wurtzstannite Cu₂CdGeS₄
functional: hybrid DFT (HSE06)
calculated minimum direct energy gap: 1.68 eV
calculated band gap in the presence of spin-orbit coupling: 1.67 eV
experimental value: band gap 2.05 eV (orthorhombic wurtzite-like, quoted from earlier experiment), band gap 2.05 eV (orthorhombic)

C2H12B2N2 (P21/c)
functional: r2SCAN+rVV10
calculated minimum direct energy gap: 6.72 eV